Calculated properties

hexagonal LiO (space group P63/mmc)
functional: DD-RSH-CAM
calculated band gap: 7.00 eV
experiment: optical gap = 3.0 eV (powder, 295 K, UV/Vis diffuse reflectance)

Mo3S5Se (space group Cm, monoclinic)
functional: DFT-r2SCAN
calculated band gap: 0.00 eV

Ga2SeS2 (space group Cm, monoclinic)
functional: evGW@r2SCAN
calculated band gap: 2.73 eV

HgBeS2 (space group Cm, monoclinic)
functional: DFT-HSE06
calculated band gap: 2.12 eV

Cs2AgAuCd2Se4 (space group C2/m)
functional: TASK
calculated band gap: 3.25 eV

Hf2MoPd (space group P4/mmm, tetragonal)
functional: HISS
calculated band gap: 0.00 eV

MgZn4STe4 (space group I-4, tetragonal)
functional: DFT-HSE06
calculated band gap: 2.39 eV

zinc aluminum selenide (space group P-42m, tetragonal), -0.75% uniaxial strain parallel to [110]
functional: r2SCAN+rVV10
calculated band gap: 2.68 eV
experiment: unstrained ZnAl2Se4 (I-4): band gap = 3.5 eV (single crystal, 298 K)

SrCo3Ga2 (space group P6/mmm), on the lattice of SrIr3Ga2
functional: SCAN+rVV10
calculated band gap: 0.00 eV

Y3PtZn2 (space group P4/mmm, tetragonal)
functional: DFT-HSE06
calculated band gap: 0.00 eV

In2C3N6 (space group C2/m, monoclinic), -3% uniaxial strain parallel to [100]
functional: GW (G0W0 from r2SCAN)
calculated band gap: 3.18 eV

ScGa2N3 (space group Imm2, orthorhombic)
functional: DFT-HSE06
calculated band gap: 3.63 eV

Sn3S2BrCl (space group Cm, monoclinic)
functional: DFT-HSE06
calculated band gap: 1.15 eV

potassium metatitanate (space group Imm2, orthorhombic)
functional: PBEsol+DMFT
calculated band gap: 4.59 eV

Sr2MgO2ClBr (space group I4mm, tetragonal)
functional: DFT-HSE06
calculated band gap: 5.32 eV

cubic spinel cadmium indate, (111)-plane biaxial strain: +2.4%
functional: DD-RSH-CAM
calculated band gap: 3.43 eV

Na2AgBr3 (space group Immm, orthorhombic)
functional: DFT-PBEsol
calculated band gap: 2.00 eV

BaWS4 (space group I41/a, tetragonal)
functional: B3LYP
calculated band gap: 2.71 eV

HfTi2GeO8 (space group Cmmm, orthorhombic), in the HfSn2GeO8 lattice
functional: DFT-PBEsol
calculated band gap: 1.59 eV

Hf4CuGa (space group I422), on the lattice of Ta4CuGa
functional: DFT-r2SCAN
calculated band gap: 0.00 eV

RbCaAt3 (space group P63/mmc, hexagonal)
functional: DFT-r2SCAN
calculated band gap: 3.03 eV

FrCs3I4 (space group Cmmm, orthorhombic)
functional: TASK
calculated band gap: 6.86 eV

copper(I) iodide (space group F-43m, cubic), in the CuAt lattice
functional: HSEsol
calculated band gap: 2.37 eV
experiment: unstrained CuI (F-43m): band gap = 2.95 eV

Pt3Cd (space group Pm-3m)
functional: DFT-HSE06
calculated band gap: 0.00 eV

FePt3 (space group I4/mmm, tetragonal)
functional: PBEsol+DMFT
calculated band gap: 0.00 eV

AlInN2 (space group Pmn21, orthorhombic)
functional: DFT-HSE06
calculated band gap: 2.20 eV
experiment: Al0.5In0.5N (alloy, wurtzite, P63mc): optical gap = 2.56 eV (film, sputtered on sapphire, degenerate n-type 10^20-10^21 cm-3, Burstein-Moss shifted)

TiSnO4 (space group I-4m2, tetragonal)
functional: AM05
calculated band gap: 2.31 eV

MoGaO4 (space group Cmmm)
functional: DFT-HSE06
calculated band gap: 0.00 eV

RbMgAgTe2 (space group I-4m2, tetragonal), in the CsMgAgTe2 lattice
functional: DFT-HSE06
calculated band gap: 2.20 eV

AlB2P2As (space group I-4m2, tetragonal), biaxially strained by +3% in the (100) plane, cell otherwise fixed
functional: revM11
calculated band gap: 5.67 eV

Y6MoO12 (space group R-3), +1.5% uniaxial strain along [11-20]
functional: DFT-PBEsol
calculated band gap: 2.32 eV

K2Na3H5 (space group C2/m, monoclinic)
functional: GW (G0W0 from r2SCAN)
calculated band gap: 5.77 eV